DFT results

At the HSE06@PBE level, rhombohedral In2O3 shows a calculated smallest direct gap of 2.417 eV. When In2O3 (cubic, Ia-3) is measured, the band gap is 2.8 eV. At the HSEsol level, cubic Ba2OsGaO6 (space group Fm-3m) (remark: not the ground state) shows a calculated band gap of 1.9 eV. At the LDA level, hexagonal TaGa2 (space group P6/mmm) shows a density of states within about 0.2 eV of the Fermi level of 0.476 states/eV per atom and a mean Fermi velocity of 4.770 10⁵ m/s. According to r²SCAN, tetragonal CdSnSTe (space group P4/mmm) has a calculated band gap of 0.0 eV. According to PBEsol, orthorhombic ZnCdSi (space group Fmmm) (constrained to the CuCdSi lattice) has a calculated band gap of 0.0 eV. According to PBE, tetragonal NdFe4Al8 (space group I4/mmm) has a formation energy of -0.4 eV per atom. According to PBEsol, monoclinic CdMnPI (space group Cm) has a lattice constant a of 6.626 Å, a lattice constant b of 3.945 Å, a lattice constant c of 7.955 Å, a density of 5.696 g/cm³, a mean distance to the nearest neighbour of 2.494 Å and a β of the conventional cell of 114.2 °. According to vdW-DF-C09, monoclinic FeCr2S2Se2 (space group C2/m) (-1.6% isotropic strain within the (001) plane) has a density of states within about 0.2 eV of the Fermi level of 0.573 states/eV per atom, a spin polarisation near the Fermi level of 75.17 % and a largest spin moment on one atom of 2.899 μB. According to HSE06@PBE, monoclinic InAl7P5As3 (space group Cm) has a calculated smallest direct gap of 2.342 eV. At the BLYP level, FeCo2NiB2 (space group Cm) shows a density of states within about 0.2 eV of the Fermi level of 1.017 states/eV per atom, a spin polarisation near the Fermi level of -46.02 % and a largest spin moment on one atom of 2.014 μB. According to PET-MAD-S 1.6 (machine-learned potential), trigonal ordered Si0.5Ge0.25Sn0.25 (space group P3m1) (ε_[11-20] = +0.8%, uniaxial) has an energy relative to the unstrained cell of 0.375 meV/atom and a uniaxial stress, positive in tension of 0.698 GPa. At the PBEsol level, orthorhombic TaMoCo2 (space group Cmmm) ([001], [100] shear strain component = +3.6%) shows an energy relative to the unstrained cell of 1.265 meV/atom and a shear stress of 0.859 GPa. According to PBEsol, Sr3ReH7 (space group P63/mmc) (+3% uniaxial strain along [0001]) has a mean electron effective mass of 1.00 electron masses. According to SevenNet-0 (machine-learned potential), monoclinic ordered Zr0.5Hf0.5Si2 (space group P2/c) has a volume of 16 Å³ per atom. At the r²SCAN level, monoclinic BaSnS2 (space group P2_1/c) (ε_[010] = +2%, uniaxial) shows a mean electron effective mass of 0.58 electron masses. According to PBE, orthorhombic Sr2MnGe3 (space group Pnnm) has a lattice constant a of 11.50 Å, a lattice constant b of 11.52 Å and a lattice constant c of 4.447 Å. According to PBEsol, orthorhombic LaAlO3 (space group Imma) (-3% isotropic strain within the (001) plane) has a longest distance from La to its first shell of neighbours of 3.000 Å and a strain normal to the (001) plane of 1.841 %. According to HSEsol, tetragonal CsRbMnHgF6 (space group P4_2/mmc) has a calculated band gap of 0.6 eV. At the r²SCAN level, orthorhombic TaNbAsP (space group Imm2) (-0.5% isotropic strain within the (100) plane) (remark: doubtful: the k-mesh, or the interpolation on it, may be too coarse) shows a density of states within about 0.2 eV of the Fermi level of 0.135 states/eV per atom. At the r²SCAN level, Al shows an elastic constant C44 of 48.22 GPa, a Poisson's ratio (Hill average) of 0.295, a longitudinal speed of sound in a polycrystal of 7.334 km/s, a transverse speed of sound in a polycrystal of 3.954 km/s and an elastic Debye temperature of 522.3 K. Measurements on Al (Fm-3m) find a C44 of 28.4 GPa (cubic, single crystal), a Poisson's ratio of 0.35 (fcc), a longitudinal speed of sound of 6300 m/s (293 K), a transverse speed of sound of 3.13 km/s (polycrystal, commercial purity foil, ultrasonic velocity) and a Debye temperature of 420 K (cubic). According to PBE, rhombohedral Mg2CdZn2O5 (space group R3m) (R3m configuration, 30% heteroatomic pairs) has a volume of 13 Å³ per atom. According to PBE+U, cubic KBaTiBiO6 (space group F-43m) (P = 12 GPa) (remark: doubtful) has a hole mass (harmonic mean over directions) of 1.205 m_e. At the PBE0 level, cubic BaSrTi2O6 (space group Fm-3m) shows a calculated smallest direct gap of 3.945 eV. In experiments on BaSrTi2O6 (alloy, Pm-3m), the smallest direct gap is 3.96 eV (film, optical transmittance). According to PW91, hexagonal FeNiSn2 (space group P6/mmm) (P = 3 GPa) has a density of states within about 0.4 eV of the Fermi level of 0.672 states/eV per atom, a spin polarisation near the Fermi level of -14.79 % and a largest spin moment on one atom of 1.936 μB.